DFT results

Ge₄SSeTe₂ (space group R3m), R3m ordering, 10% unlike pairs / PBEsol / atomic volume: 23.3 Å3/atom
krypton (space group Fm3̄m) / rVV10 / conduction-band effective mass: 0.43 m_e [expt.: Kr (solid, Fm-3m): electron mass = 0.5 m_e (from Wannier series of methyl iodide impurity, impurity absorption spectra)]
RuIrO₄ (space group Pmn2₁) / SevenNet-0 (machine-learned potential) / formation energy per atom: -0.92 eV per atom
Na₂LaYS₄ (space group I4̄m2) / PBEsol+SOC / theoretical energy gap: 2.17 eV
PtPd2Au (space group P4/mmm), +1% biaxial strain in the (001) plane / PBEsol / near-Fermi-level density of states (DOS, window half-width ≈ 0.2 eV): 1.487 states/eV per atom / average electron speed at the Fermi level: 2.710 10⁵ m/s / mean in-plane stress (negative in compression): 1.467 GPa
Mn₅Ni (space group Amm2) / RPA@r²SCAN / formation energy per atom: 0.03 eV per atom
InAl5As3P3 (space group P3m1), -1.5% uniaxial strain along [11-20] / B3LYP / theoretical direct gap Eg,dir: 2.367 eV
ScPt₂Zn (space group P4/mmm) / PBEsol (remark: doubtful) / average electron speed at the Fermi level: 7.368 10⁵ m/s
BaSrHf2O6 (space group Fm-3m) / LDA / conduction-band effective mass: 0.45 m_e
Fe₂Ni₃Pd₄ (space group C2/m) / PET-OMat-S (machine-learned potential) (remark: without LO-TO splitting) / top zone-centre optical mode: 231 cm-1
RhCu₂Al₄ (space group Cmmm) / LAK / near-Fermi-level density of states (DOS, window half-width ≈ 0.2 eV): 0.228 states/eV per atom
copper(II) hexafluorozirconate (space group I4/m) / rev-vdW-DF2 / largest atomic spin magnetic moment: 0.775 Bohr magnetons / total energy with respect to the P3̄ structure: -71.86 meV/atom
YAgS₂ (space group C2/m) / r2SCAN / polycrystalline transverse sound velocity: 2.053 km s⁻¹ / Debye temperature derived from elastic moduli: 240.0 K
CaCu₄P₂ (space group P4₂/mnm) / TPSS / near-Fermi-level density of states (DOS, window half-width ≈ 0.4 eV): 0.202 states/eV per atom
B₂Al₄As₅P (space group P3m1) / SevenNet-l3i5 (machine-learned potential) / bulk modulus B: 76 GPa
Mo₂TiCrN₄ (space group Imma), using the Hf₂TiCrN₄ cell parameters / r2SCAN / average nearest-neighbor distance ⟨dNN⟩: 2.158 angstrom / mean bond length between the Mo site and its 6 nearest neighbours: 2.230 angstrom
SrTaNO₂ (space group Ima2), ε_biax = -3% in the (001) plane / GW (G0W0 from PBEsol) / theoretical energy gap: 1.83 eV [expt.: unstrained SrTaNO2 (tetragonal perovskite, I4/mcm): band gap = 2.1 eV (powder, diffuse reflectance)]
cuprous azide (space group I4₁/amd) / DSH / theoretical direct gap Eg,dir: 2.618 eV [expt.: CuN3 (I41/a): band gap = 4.17 eV]
Sr₃Pd₃Ga₂Sn (space group Ima2) / HSE06 (remark: doubtful: it includes the strain energy of another functional's geometry) / formation energy per atom: -0.72 eV per atom
C₁₀H₈N₂S₂ (space group P2₁/c), at 3 gigapascals / r²SCAN+D3(BJ)-ATM / atomic volume: 9.2 Å3/atom [expt.: C10H8N2S2 (P21/c) at ambient pressure: volume = 10.94 Å³/atom (153 K, diffraction)]
TiAlV₂Pd₁₂ (space group I4/mmm) / MACE-MPA-0 (machine-learned potential) / elastic stiffness coefficient c44: 109.4 GPa / VRH Poisson's ratio: 0.297 / longitudinal wave speed cL in a polycrystal: 5.326 km s⁻¹ / polycrystalline transverse sound velocity: 2.862 km s⁻¹ / Debye temperature derived from elastic moduli: 385.8 K
ZrPd₂Sb (space group P6₃/mmc), using the ZrNi₂Sb cell parameters / HSE12 / theoretical energy gap: 0.00 eV
NbAu (space group P4/mmm), ε_biax = -1% in the (001) plane / PET-OMat-S (machine-learned potential) / energy relative to the unstrained structure: 2.341 meV/atom / mean in-plane stress (negative in compression): -1.738 GPa
Li₂Ba₂PBi (space group P6̄m2) / PET-OMat-S (machine-learned potential) / formation energy per atom: -0.83 eV per atom
Nb₆CrOsRu₄ (space group Immm) / HSE06 / atomic volume: 15.4 Å3/atom
Mo₃S₂Se₄ (space group Cm), ε_biax = +2.25% in the (001) plane / rev-vdW-DF2 / energy relative to the unstrained structure: 6.559 meV/atom / mean in-plane stress (negative in compression): 2.405 GPa
PdZn (space group Pmmn) / rev-vdW-DF2 / atomic volume: 14.7 Å3/atom [expt.: PdZn (P4/mmm): volume = 14.06 Å³/atom (diffraction)]
Mg₄ScAg₅ (space group P4/mmm) / PBEsol / formation energy per atom: -0.26 eV per atom
Sc₂PtAl₄Si₂ (space group I4/mmm) / SevenNet-0 (machine-learned potential) / bulk modulus B: 106 GPa
ErSb2O4Cl (space group P4/mmm) / BLYP+U / largest atomic spin magnetic moment: 2.801 Bohr magnetons
Ti₆C₅S (space group C2/m) / r2SCAN / d_min(Ti–first shell): 2.075 angstrom / longest Ti bond length in the first coordination shell: 2.378 angstrom
AgCd₂GaO₄ (space group Aem2) / PBEsol / atomic volume: 14.8 Å3/atom